MgLa2Y (P4mm) (biaxial ε∥ = +1.6%, (001) plane) was studied in PBEsol (remark: without LO-TO splitting), where its highest optical phonon frequency at Γ equals 203 cm-1.

Y2GeMoO8 (I-4) was studied in HSE06 (remark: without LO-TO splitting), where its highest optical phonon frequency at Γ equals 917 cm-1.

RbIn2 (Imma) was studied in r²SCAN (remark: without LO-TO splitting), where its highest optical phonon frequency at Γ equals 115 cm-1.

Within LDA, α-O (C2/m) (at 4.5 GPa) (remark: without LO-TO splitting) is found to have a highest optical phonon frequency at Γ of 1607 cm-1.

Within r²SCAN, BaSr2Cd (I4/mmm) (fixed BaSr2Zn cell) (remark: without LO-TO splitting) is found to have a highest optical phonon frequency at Γ of 111 cm-1.

Within PBEsol, Ge3N4 (P31c) (+1.2% biaxial strain in the (11-20) plane) (remark: doubtful: the cell isn't fully relaxed; without LO-TO splitting) is found to have a highest optical phonon frequency at Γ of 860 cm-1. As measured, unstrained Ge3N4 (Fd-3m) has a highest zone-centre phonon of 854 cm⁻¹ (polycrystal, Raman).

Hf3PtZn2 (P-3m1) was studied in PBEsol (remark: without LO-TO splitting), where its highest optical phonon frequency at Γ equals 198 cm-1.

Ag4SnSb (P4mm) was studied in r²SCAN (remark: without LO-TO splitting), where its highest optical phonon frequency at Γ equals 144 cm-1.